Computed values

## Sn₂ZnMgAs₄ (110) surface (I4̄, tetragonal)
r²SCAN results
γ_surf: 0.66 J/m²

## argyrodite GaAg₉Se₆ (111) surface (P2₁3, cubic)
r²SCAN+rVV10 results
γ_surf: 0.58 J/m²

## InZn₂AgO₄ (110) surface (I4̄2m, tetragonal)
r²SCAN results
ionization energy: 6.18 eV

## CaV4O10 (Pmm2)
r²SCAN+U results
bulk modulus B: 61 GPa

## VFe14Al (Pm-3m)
r²SCAN results
shear modulus: 74 GPa
Young's modulus of elasticity: 194 GPa

## sodium zirconate (C2/c, monoclinic)
HSE06 results
calculated band-gap energy: 5.44 eV

## BaGeTeO₆ (P6̄c2, hexagonal)
TASK results
calculated difference between the minimum direct gap and the fundamental gap with the TASK functional: 0.29 eV

## Be₈Si₈Sb₁₅N (C2, monoclinic)
HSEsol results
formation energy per atom: 0.03 eV/atom

## Zn5In2S8 (C2)
r²SCAN results
ε_elec from r2SCAN: 5.56

## Pt₃Pu₂ (Cmce, orthorhombic)
r²SCAN results
average volume per atom: 21.2 Å³/atom

## MnFeCoGe (F-43m)
the study of a magnetic slab (r²SCAN) results
calculated bandgap E_g of the non-metallic spin channel at the surface: 0.00 eV
experiment: band gap 0 eV (metallic, no gap)

## Ga₄Fe₃V₉ (Pm, monoclinic), dilute solid solution of copper
r²SCAN results
solution energy of Cu: 0.28 eV
solution enthalpy ΔH_sol of Cu at the solid solubility limit: 0.31 eV
relaxation volume of the Cu solute: -0.7 Å3
enthalpy of solution at saturation relative to that from the pure element: 0.02 eV